Calculated properties

formula; symmetry; system; measured; theory; remark; result
NbVO5 (010) surface; Cm; film 3.7 angstroms in thickness; -; PBEsol; -; ionization potential 6.84 eV
FeTi; Pm-3m; point defect Vac_Fe×, Ti-rich case, periodic cell with 32 atoms; -; PET-MAD-S 1.6 (machine-learned potential); -; formation enthalpy 0.76 eV
PdNiSi2 (001) surface; P21/m; film 11.9 angstroms in thickness; -; PBE; -; average DOS within approximately ±0.2 eV of the Fermi level 0.436 states/eV per atom
MnP (100) surface; Pnma; film 10.3 angstroms in thickness; -; PBEsol; -; "average DOS within approximately ±0.2 eV of the Fermi level 0.812 states/eV per atom; spin polarization near the Fermi level -14.74 %; maximum atom-resolved spin moment 1.861 μ_B"
BiSbSeTe2; R3m; -; -; PBE+D3; -; E_form -0.24 eV atom⁻¹
WGeSi; I4mm; point defect Sn_Ge, substituted fraction x = 1/9; -; r2SCAN; -; average DOS within approximately ±0.4 eV of the Fermi level 0.154 states/eV per atom
SrPdPt; Imma; -; -; PET-OMat-S (machine-learned potential); -; "transverse sound velocity vt of the polycrystalline aggregate 1.928 km s⁻¹; elastic Debye temperature θD 234.5 K"
Sb4Se3Te3; P1; -; -; PBE+D3(BJ); -; cell volume per atom 29.1 Å^3/atom
Hf4AgIn; C2/m; -; -; PBE; -; separation of the closest pair of atoms 2.982 Å
Ti3Ni; Pm-3m; -; -; PET-OMat-S (machine-learned potential); -; cell volume per atom 15.4 Å^3/atom
InN; -; slab cut parallel to the (110) plane, approximately 11 Å thick, with Al on the outermost In sites; -; PBE; -; electron affinity 4.90 eV
TiSiO4; Cmmm; point defect Vac_O× (next to 1 Si and 2 Ti), 24-atom supercell; -; HSE06; -; "calculated maximum gap around the Fermi energy 2.325 eV; calculated ε(lowest unoccupied) − ε(highest occupied) 1.125 eV"
Al4PSbAs2; I-4; neutral As vacancy (site 1 of 2), 32-atom cell; -; MS2; doubtful; "net spin magnetic moment per cell 0.333 μ_B; maximum atom-resolved spin moment 0.031 μ_B"
B2 CsBr (110) surface; -; film 12.0 angstroms in thickness; CsBr (Pm-3m): ionisation energy 7.29 eV (photoelectric threshold); PBE+D3(BJ); -; ionization potential 5.16 eV
Ge2Si3 (001) surface; C2/m; 10.6 Å film with H-terminated surfaces; -; PBEsol; -; surface formation energy with respect to the bulk and H2 molecules 0.401 J m⁻²
Li2Mn3NbO8; C2/m; -; -; PBE; -; maximum atom-resolved spin moment 3.542 μ_B
Mg4Se3Te (010) surface; Cm; film 10.7 angstroms in thickness; -; HSE06; -; ionization potential 6.52 eV
rock-salt LaAs (110) surface; Fm-3m; film 10.9 angstroms in thickness; -; r²SCAN+D3(BJ); -; average DOS within approximately ±0.2 eV of the Fermi level 0.260 states/eV per atom
pyrite-type ZnSe2 (110) surface; -; film 9.0 angstroms in thickness; -; PBE; -; electron affinity 4.36 eV
alpha-GeSe; Pnma; two-dimensional (2D) nanosheet, 2-layer slab; GeSe (orthorhombic (GeS-type, Pnma)): ionisation energy 5.47 eV (photoemission); rev-vdW-DF2; -; ionization potential 4.72 eV
Sr2CrO4Cl; Pbcm; -; -; PBEsol; -; maximum atom-resolved spin moment 0.700 μ_B
W2Re (001) surface; Fmmm; film 19.8 angstroms in thickness; -; EAM (force field); -; γ_surf 2.50 J m⁻²
CsCl-type CoSi; Pm-3m; point defect Pt_Co, 25% Pt doping; -; LDA; doubtful; "average DOS within approximately ±0.4 eV of the Fermi level 0.803 states/eV per atom; spin polarization near the Fermi level -2.52 %"
BaSrAg4O4; I-4m2; -; -; MACE-MPA-0 (machine-learned potential); -; highest Gamma-point phonon wavenumber of the calculated cell 503.9 cm^-1